DFT-LDA run on Mg2CoSn (P63/mmc) finished: density of states within about 0.2 eV of the Fermi level = 0.562 states/eV per atom
HSEsol+SOC run on Al1 Au2 Ca1 S4 (I-42m) finished: density of states within about 0.2 eV of the Fermi level = 0.236 states/eV per atom
HSE run on Ag1 Nb2 (Fmmm) finished: density of states within about 0.2 eV of the Fermi level = 0.543 states/eV per atom, mean Fermi velocity = 5.370 10⁵ m/s, shear modulus (Hill average) = 54.80 GPa, Young's modulus (Hill average) = 146.2 GPa, Poisson's ratio (Hill average) = 0.334, longitudinal speed of sound in a polycrystal = 4.881 km/s
OFR2 run on Cu4 Hg1 O5 (I4/m) finished: density of states within about 0.2 eV of the Fermi level = 0.652 states/eV per atom
HSE run on Co1 Ir1 Ni1 Ta1 (I-4m2) finished: density of states within about 0.2 eV of the Fermi level = 0.312 states/eV per atom, spin polarisation near the Fermi level = -2.00 %, largest spin moment on one atom = 1.994 μB
HSE run on Cd4 Ga1 Zn1 (P4/mmm) finished: density of states within about 0.2 eV of the Fermi level = 0.295 states/eV per atom
LDA+SOC run on Cd1 La1 Mg1 Sc1 (F-43m), +2% uniaxial strain parallel to [100] finished: density of states within about 0.2 eV of the Fermi level = 1.282 states/eV per atom, mean Fermi velocity = 2.239 10⁵ m/s
r²SCAN run on C1 Gd1 Sn1 (P4/nmm) finished: density of states within about 0.2 eV of the Fermi level = 0.615 states/eV per atom, largest spin moment on one atom = 6.912 μB
HSE run on Co1 Fe1 Ni2 (P4/mmm), (001)-plane biaxial strain: -2% finished: density of states within about 0.2 eV of the Fermi level = 0.315 states/eV per atom, spin polarisation near the Fermi level = -46.77 %, largest spin moment on one atom = 3.339 μB, energy relative to the unstrained cell = 6.041 meV/atom, mean in-plane stress, positive in tension = -4.476 GPa
GAM run on ordered Mg0.75Zn0.25Au (P4/mmm) finished: density of states within about 0.2 eV of the Fermi level = 0.283 states/eV per atom
GGA-PBEsol run on Y2C electride (R-3m), +0.8% biaxial strain in the (0001) plane finished: density of states within about 0.2 eV of the Fermi level = 0.953 states/eV per atom, mean Fermi velocity = 2.197 10⁵ m/s, energy relative to the unstrained cell = 1.687 meV/atom, mean in-plane stress, positive in tension = 1.453 GPa
vdW-DF3-opt2 run on NaGaSTe (P-3m1), on the lattice of InGaSTe finished: density of states within about 0.2 eV of the Fermi level = 0.780 states/eV per atom
rev-vdW-DF2 run on Ca1 Ir1 Sn1 (P4/nmm), under 6 GPa finished: density of states within about 0.2 eV of the Fermi level = 0.479 states/eV per atom
HSE06+D3(BJ) run on TiMo2Se6 (P3m1), -1% biaxial strain in the (0001) plane finished: density of states within about 0.2 eV of the Fermi level = 0.088 states/eV per atom, energy relative to the unstrained cell = 2.866 meV/atom, mean in-plane stress, positive in tension = -2.445 GPa
WC run on fct FePt, under 6 GPa finished: density of states within about 0.2 eV of the Fermi level = 0.656 states/eV per atom, mean Fermi velocity = 5.058 10⁵ m/s, spin polarisation near the Fermi level = -36.16 %, largest spin moment on one atom = 2.895 μB [observed: FePt (P4/mmm): ordered moment 2.8 μB (for Fe, by neutron diffraction, on a bulk sample)]
vdW-DF-C09 run on La2 Mg2 Pd1 (I4/mmm) (remark: doubtful) finished: density of states within about 0.2 eV of the Fermi level = 0.881 states/eV per atom
BEEF-vdW run on MgTaNi2 (Fm-3m), on the lattice of MgTaRu2 finished: density of states within about 0.2 eV of the Fermi level = 0.962 states/eV per atom, mean Fermi velocity = 3.015 10⁵ m/s, largest spin moment on one atom = 0.000 μB
GGA-PBEsol run on Cu2 Mg1 Sr1 (P63/mmc) finished: density of states within about 0.2 eV of the Fermi level = 0.462 states/eV per atom, shear modulus (Hill average) = 17.97 GPa, Young's modulus (Hill average) = 47.23 GPa, elastic constant C11 = 84.02 GPa, elastic constant C12 = 52.87 GPa, elastic constant C13 = 17.12 GPa
MS1 run on Au1 La1 Pd1 Zn1 (R3m) finished: density of states within about 0.2 eV of the Fermi level = 0.500 states/eV per atom, mean Fermi velocity = 5.774 10⁵ m/s
GGA-PBEsol run on Mg1 Mo2 Si2 (P4/mbm) finished: density of states within about 0.2 eV of the Fermi level = 0.226 states/eV per atom, shear modulus (Hill average) = 114.3 GPa, Young's modulus (Hill average) = 283.9 GPa, elastic constant C11 = 304.0 GPa, elastic constant C12 = 97.86 GPa, elastic constant C13 = 126.8 GPa
GGA-PBEsol run on Rh1 Ta1 Zr2 (P4/mmm), at the lattice parameters of Ti2TaRh finished: density of states within about 0.2 eV of the Fermi level = 0.761 states/eV per atom, mean Fermi velocity = 4.730 10⁵ m/s, Drude plasma energy (mean over directions) = 6.170 eV, Drude plasma energy (in the basal plane) = 6.685 eV, Drude plasma energy (along c) = 4.983 eV, resistivity times mean free path, ρλ (mean over directions) = 7.585 10⁻¹⁶ Ω m²
GGA-PBEsol run on Ge1 Hf1 (Fm-3m) finished: density of states within about 0.2 eV of the Fermi level = 0.266 states/eV per atom, mean Fermi velocity = 4.968 10⁵ m/s, shear modulus (Hill average) = 52.43 GPa, Young's modulus (Hill average) = 138.2 GPa, elastic constant C11 = 303.7 GPa, elastic constant C12 = 38.23 GPa
WC run on TaAgInSn (Pmmm) finished: density of states within about 0.2 eV of the Fermi level = 0.658 states/eV per atom, mean Fermi velocity = 4.336 10⁵ m/s
SOGGA run on trigonal BaSi2 (P-3m1), (10-10)-plane biaxial strain: -1.5% finished: density of states within about 0.2 eV of the Fermi level = 0.401 states/eV per atom, mean Fermi velocity = 5.838 10⁵ m/s, energy relative to the unstrained cell = 4.318 meV/atom, mean in-plane stress, positive in tension = -1.842 GPa
SOGGA11 run on Fe5 Sn1 (P-3m1) finished: density of states within about 0.2 eV of the Fermi level = 0.845 states/eV per atom, spin polarisation near the Fermi level = -29.90 %, largest spin moment on one atom = 2.492 μB
HSE12s run on Mg5Y (Cmmm), +1.2% shear strain between [001] and [100] finished: density of states within about 0.2 eV of the Fermi level = 0.482 states/eV per atom, energy relative to the unstrained cell = 0.391 meV/atom, shear stress = 0.420 GPa
DFT-LDA run on Co1 Ni1 S2 (P-4m2) (remark: not the ground state) finished: density of states within about 0.2 eV of the Fermi level = 1.267 states/eV per atom, mean Fermi velocity = 2.520 10⁵ m/s, spin polarisation near the Fermi level = -4.93 %, largest spin moment on one atom = 0.403 μB
GGA-PBEsol run on TaCu2Al (P4mm) finished: density of states within about 0.2 eV of the Fermi level = 0.384 states/eV per atom, mean Fermi velocity = 5.719 10⁵ m/s, shear modulus (Hill average) = 68.27 GPa, Young's modulus (Hill average) = 180.2 GPa, elastic constant C11 = 255.2 GPa, elastic constant C12 = 110.0 GPa
r2SCAN+rVV10 run on A15 W finished: density of states within about 0.2 eV of the Fermi level = 0.281 states/eV per atom
WC run on Al1 As1 In2 P2 (P-3m1) finished: density of states within about 0.2 eV of the Fermi level = 0.437 states/eV per atom
HSE03+SOC run on Ge1 Pd3 Pt3 Si2 (P-62m) finished: density of states within about 0.2 eV of the Fermi level = 0.159 states/eV per atom
r²SCAN run on Al1 Au2 Y1 (Fm-3m) finished: density of states within about 0.2 eV of the Fermi level = 0.401 states/eV per atom, mean Fermi velocity = 8.313 10⁵ m/s